trigonal Te (P3₁21, trigonal); r2SCAN+rVV10; theoretical ε(lowest unoccupied) − ε(highest occupied): 0.120 eV
phenacite-type Ge₃N₄, neutral N vacancy (site 2 of 2), 28-atom simulation cell, Ge-rich chemical potentials; MACE-MPA-0 (machine-learned potential); E_form: 1.75 eV
CsH₄Rb₃ (Pm3̄m, cubic); r2SCAN; ΔEf: -0.25 eV per atom
Al₂GaN₃ (P3m1, trigonal); HSE06@PBE; theoretical largest gap near EF: 4.290 eV; theoretical ε(lowest unoccupied) − ε(highest occupied): 4.290 eV [experiment: Al2GaN3 (alloy, P63mc): band gap 4.87 eV (film, optical transmittance and reflectance)]
NaCl-type HLi, (110) face, 9.8 Å thick; HSE03; theoretical E_gap: 3.71 eV
ScSi₄V (F222, orthorhombic), (110) face, 8.4 Å thick; vdW-DF-C09; vacuum work function: 3.63 eV
C₂MoTa (P6̄m2, hexagonal); PET-MAD-S 1.6 (machine-learned potential); frequency of the lowest Γ-point optical mode (negative values denote imaginary frequencies): 149.3 1/cm
CoNiSi2 (Pmn21), (010) surface, 15.4 Å film; LDA; theoretical E_gap: 0.00 eV